With DFT-PBE, we obtain for CsInI₄ (F222) a net magnetic moment μ of 0.00 μB/atom. Calculations on hexagonal lithium zinc antimonide (P6₃mc) with r2SCANh yield a net magnetic moment μ of 0.00 μB/atom. Calculations on Zn2Fe3MoO8 (Cm) with DFT-HSE06 yield a net magnetic moment μ of 0.00 μB/atom. Calculations on Th₂FeOs₃ (P6₃/mmc) with DFT-r2SCAN yield a net magnetic moment μ of 0.00 μB/atom. With r2SCAN+rVV10, we obtain for YbOCl (Pmmn) (remark: the magnetic order is undecided) a net magnetic moment μ of 0.33 μB/atom. Measurements on YbOCl (layered trigonal R-3m) find a saturation moment per atom of 0.5667 μB (single crystal, in a saturating field, in the basal plane, 1.8 K, vibrating sample magnetometry). With DFT-r2SCAN, we obtain for LaNi₆P₂ (Cmcm) a net magnetic moment μ of 0.00 μB/atom. Calculations on LiFe₂Cr₃O₈ (R3m) with r2SCAN+U yield a net magnetic moment μ of 0.00 μB/atom. In the lab, Li0.5FeCr1.5O4 (alloy, spinel) shows a saturation moment per atom of 0.0786 μB. With PBE0, we obtain for HfI₂Br (Amm2) a net magnetic moment μ of 0.00 μB/atom. With DFT-r2SCAN, we obtain for Li₂HoSi₂ (I4/mmm) (remark: 4f moments left out) a net magnetic moment μ of 0.00 μB/atom. Calculations on Na₂C₂O₅ (Imm2) with DFT-HSE06 yield a net magnetic moment μ of 0.00 μB/atom. With DFT-PBE, we obtain for BaCaTe₂ (R3̄m) a net magnetic moment μ of 0.00 μB/atom. Calculations on CuMn₂F₆ (P1̄) with r2SCAN+U yield a net magnetic moment μ of 1.00 μB/atom. Calculations on Be₇B₂Se₁₀ (C2) with DFT-r2SCAN yield a net magnetic moment μ of 0.00 μB/atom. Calculations on Ca₂FeMoO₆ (P2₁/c) with r2SCAN+U yield a net magnetic moment μ of 0.40 μB/atom. Experimentally, it has a net moment of 0.36 μB/atom (give or take 0.1, with Fe on 4% of the Mo sites, at 5 K, by SQUID magnetometry, on a polycrystal). Calculations on NaLiZn₂N₂ (P4̄m2) with DFT-r2SCAN yield a net magnetic moment μ of 0.00 μB/atom. With DFT-r2SCAN, we obtain for LiCaCoF6 (P-31c) a net magnetic moment μ of 0.00 μB/atom.